At the DFT-LDA level, orthorhombic carbon dioxide (CO2) (space group Cmce, No. 64) (P = 1 GPa) (remark: without LO-TO splitting) shows a top zone-centre optical mode of 2396 cm^-1. When CO2 (alpha-CO2 (cubic), Pa-3) is measured, the highest zone-centre phonon is 2344 cm⁻¹ (film, 65 K, infrared transmission spectroscopy).
According to DFT (PBEsol), rhombohedral AlBi2O6Ru (space group R-3, No. 148) has a ρ of 9.288 g cm⁻³, a mean nearest-neighbour (NN) spacing of 2.021 Å, an a-axis lattice constant of 5.590 Å, a c of 12.73 Å and a ⟨dNN⟩ (Ru site, 6-fold coordination) of 2.050 Å.
At the PET-OMat-S (machine-learned potential) level, hexagonal AlCo5 (space group P-62m, No. 189) (P = 2 GPa) shows an average volume per atom of 11.0 A^3/atom.
According to PBEsol+DMFT, tetragonal CoFe4Pd3 (space group P4/mmm, No. 123) has a largest screened d-shell local moment in the paramagnetic phase of 2.730 Bohr magnetons and an instantaneous d-shell moment (maximum over sites) of 2.890 Bohr magnetons.